low-temperature Na2Ti3Cl8: theory against experiment

Volume: calculated: PET-MAD-S 1.6 (machine-learned potential) 21.87 Å³/atom; GGA-PBE 22.2 Å³/atom; r2SCAN+rVV10 21.34 Å³/atom; r2SCAN meta-GGA 21.42 Å³/atom; GGA-PBEsol 20.92 Å³/atom | lab: 22.04 Å³/atom (diffraction)
Lattice constant a: calculated: r2SCAN meta-GGA 6.891 Å | lab: 6.991 Å (diffraction)
Lattice constant c: calculated: r2SCAN meta-GGA 20.31 Å | lab: 20.311 Å (diffraction)